DFT results

Formula  Symmetry  Case  Theory  Remark  Result  experiment
YCu3Al2  Cmmm  -  DFT-PBEsol  -  density of states within about 0.4 eV of the Fermi level 0.397 states/eV per atom  -
orthorhombic BaCu3O4  Cmmm  Te_Cu (site 2 of 2), 1 out of 12  DFT (r2SCAN)  doubtful: the moment doesn't fit the electron count, so bands are partly filled on this k-mesh  computed widest gap near the Fermi level 0.237 eV; computed gap between filled and empty levels 0.000 eV  -
trigonal TiNbNi2Zn2  P-3m1  -  PET-OMat-S (machine-learned potential)  without LO-TO splitting  top optical phonon 313 cm⁻¹  -
orthorhombic ordered Sc0.5Al0.5N  Pmc2_1  Hg_Al, 1 out of 8  TASK  -  net spin moment of the cell 0.921 μB; largest spin moment on one atom 0.195 μB  -
monoclinic CaLa2Ni4Ga2  C2/m  Co_Ni (4-fold site), 1 out of 12  DFT (r2SCAN)  -  substitution energy 0.8 eV  -
rhombohedral Sc8C4N  R-3m  -  MACE-MPA-0 (machine-learned potential)  -  bulk modulus 109 GPa  -
triclinic sodium calcium pyrophosphate (Na2CaP2O7)  P-1  V_Na^0 (6-fold site), supercell of 48 atoms  hybrid DFT (HSE06)  -  computed widest gap near the Fermi level 6.549 eV; computed gap between filled and empty levels 0.060 eV; net spin moment of the cell 1 μB; largest spin moment on one atom 0.183 μB  -
PtV2Te6  -  Sb_Te (next to 1 Pt and 2 V) in a sheet, 1 out of 18  hybrid DFT (HSE06)  -  work function 5.2 eV  -
IrBiSe  P213  -  hybrid DFT (HSE06)  -  onset of strong absorption (10 per μm) 1.881 eV; reflectance at 589 nm 47.53 %; refractive index at 589 nm 5.279; extinction coefficient at 589 nm 0.906; refractive index at 193 nm 1.936; extinction coefficient at 193 nm 2.445  -
tetragonal Sc2MnPd9  P4/mmm  O_i^0, supercell of 24 atoms  DFT (r2SCAN)  -  largest shift of a host atom 0.134 Å  -
ErPd2Si2  I4/mmm  -  DFT-PBEsol  -  net moment 0.5 μB per atom  saturation moment per atom = 1.52 μB (single crystal, in a saturating field, along c, 1.8 K, vibrating-sample magnetometry at 120 kOe along the easy c axis)
rhombohedral Nb2AuC (11-20) surface  R3m  7.8 Å thick  BLYP  doubtful: it includes the strain energy of another functional's geometry  surface energy 1.8 J/m²  -
monoclinic AuTlBr4  C2/m  nanosheet, 1-layer slab  SG4  doubtful: it includes the strain energy of another functional's geometry  energy of formation -0.4 eV per atom  -
cubic Hf3Si (111) surface  Pm-3m  7.3 Å thick  GAM  -  work function 4.0 eV  -
tetragonal PbB2Se4 (100) surface  I422  11.1 Å thick  DFT (r2SCAN)  -  surface energy 0.2 J/m²  -
orthorhombic tantalum pentoxide (Ta2O5)  Cmmm  Sn_Ta, 1 out of 8  DFT (r2SCAN)  -  substitution energy 6.7 eV  -
cubic TiPdNi4  F-43m  C_i^0, relative to the pure elements, supercell of 24 atoms  PET-OMat-S (machine-learned potential)  -  defect formation energy 1.6 eV  -
rhombohedral In4Ga3P2As5  R3m  V_As^0 (site 1 of 5), relative to the pure elements, supercell of 42 atoms  r²SCAN+D3(BJ)  doubtful: it includes the strain energy of another functional's geometry  defect formation energy 2.7 eV  -
cubic RuPdGa2 (110) surface  Fm-3m  4.3 Å thick  DFT-PBEsol  -  density of states within about 0.2 eV of the Fermi level 0.590 states/eV per atom  -
monoclinic SnMoSe3Te  Pm  -  hybrid DFT (HSE06)  -  computed band gap 0.0 eV  -
triclinic GeSnSiC3  P1  -  DFT-PBEsol  doubtful: the cell and its end members may not have kept one structure  energy of mixing from GeSi2C3 and GeSn2C3 in the Cm structure 60.73 meV/atom  -
rhombohedral BaMgS2O8  R-3  V_S^0, relative to the pure elements, supercell of 48 atoms  DFT-PBEsol  -  defect formation energy 14.0 eV  -
Mg2LaInSi  I4mm  -  DFT-PBEsol  -  lowest optical phonon at the zone centre (negative if imaginary) 90.87 cm⁻¹  -
cubic CuAuSn (110) surface  F-43m  8.6 Å thick  TM  doubtful  density of states within about 0.2 eV of the Fermi level 0.359 states/eV per atom  -